Within r²SCANh, Na2 S6 Sn2 Zn1 [Fdd2] is found to have an average volume per atom of 26 Å3/atom. When it is measured, the volume is 25.28 Å³/atom (293 K, diffraction).

Within revTPSS, 2H-gallium monosulfide (remark: it relaxed far from the starting structure) is found to have a calculated direct band gap of 2.77 eV. In experiments on GaS (P63/mmc), the smallest direct gap is 2.8 eV (298 K, approximate one-photon absorption edge).